First-principles data

We ran PET-OMat-S+D3(BJ) (machine-learned potential) on tantala (Ta2O5) (Cmmm) and found that its average volume per atom is 14.0 Å3/atom. Experiment gives Ta2O5 (Pmmm) a volume of 12.73 Å³/atom (diffraction).
When CdPbS2 (P3m1) is calculated with PBE+D3(BJ), the calculated lowest direct bandgap is 1.867 eV.
When manganese rhodium nickel silicide (MnRhNiSi) (F-43m) is calculated with r2SCAN, the D(E) averaged from about 0.2 eV below to about 0.2 eV above E_F is 0.695 states/eV per atom, the mean Fermi speed is 4.016 10⁵ m/s, the spin polarisation in the vicinity of the Fermi level is -44.13 % and the highest spin moment of any atom is 3.798 μ_B.
When FeNiSn2 intermetallic (P6/mmm) (at p = 6 GPa) is calculated with PBEsol, the length of lattice vector a is 5.147 Å, the unit-cell parameter c is 8.487 Å, the ρ_calc is 9.004 g/cm^3, the average nearest-neighbor distance is 2.573 Å, the shortest center-to-vertex distance in the Sn coordination polyhedron is 2.573 Å and the longest Sn bond length in the first coordination shell is 2.608 Å.
When calcite-type vanadium borate is calculated with PET-OMat-S (machine-learned potential) (remark: without LO-TO splitting), the highest optical phonon frequency at Γ is 1182 cm-1.
We ran PET-OMat-S (machine-learned potential) on Mn2Co4TlGa intermetallic (R-3m) and found that its elastic modulus C44 is 66.57 GPa.
We ran BLYP on bismuth arsenide (BiAs) (R3m) (remark: doubtful: it relaxed to a cell whose proportions differ from the given one's by over 8%) and found that its calculated lowest direct bandgap is 0.521 eV.
When calcium strontium tin oxide (CaSrSn2O6) (P4/mmm) (at p = 1.5 GPa) is calculated with MACE-MPA-0 (machine-learned potential), the average volume per atom is 13.5 Å3/atom.
We ran revTPSS on Si2CGe (Pmn2_1) and found that its average volume per atom is 14.7 Å3/atom.
We ran HSE06@PBE on magnesium zinc oxide (MgZnO2) (Pm) (applied [001]–[010] shear of +1.5%) and found that its calculated lowest direct bandgap is 3.436 eV. In the lab, MgZnO2 (alloy, P63mc) shows a band gap of 4.5 eV (film).
We ran PBE+D3(BJ) on MgI2O6 (P3) (under biaxial strain of +1.6% in the (0001) plane) and found that its length of lattice vector a is 5.677 Å, its unit-cell parameter c is 4.615 Å, its ρ_calc is 4.824 g/cm^3, its average nearest-neighbor distance is 1.870 Å, its shortest center-to-vertex distance in the O coordination polyhedron is 1.837 Å and its longest O bond length in the first coordination shell is 2.098 Å.
We ran r2SCAN on Ru5Pt intermetallic (P-6m2) (under biaxial strain of +0.75% in the (0001) plane) and found that its D(E) averaged from about 0.2 eV below to about 0.2 eV above E_F is 0.912 states/eV per atom, its ΔE vs. the undeformed cell is 2.871 meV atom⁻¹ and its half-trace of the in-plane stress tensor (compression negative) is 4.624 GPa.